Calculated properties

Compound; Symmetry; Method; Cell volume per atom [Å³ per atom]; observed
SrGeN; R-3m, #166; r²SCAN+rVV10; 21; -
intermetallic CoNi6Al; P4/mmm, #123; r²SCAN; 11; -
ordered Cd0.2Zn0.8Te; I-4, #82; HSE06; 30; -
calcium indium phosphide CaIn2P2; P6_3/mmc, #194; r²SCAN; 25; volume 24.39 Å³/atom (90 K, diffraction)